Simulation summary

1. Gd2ZnTiO6 (P21/c, #14): PBE+U E_form -3.4 eV atom⁻¹
2. 3C-SiC, +1.5% axial strain in the [110] direction: GFN1-xTB (tight binding) (remark: without LO-TO splitting) maximum zone-center phonon frequency (no LO-TO splitting) 687 cm-1; vs expt.: unstrained SiC (3C (zinc blende), F-43m): highest zone-centre phonon 797.5 cm⁻¹ (292 K, FTIR reflectance)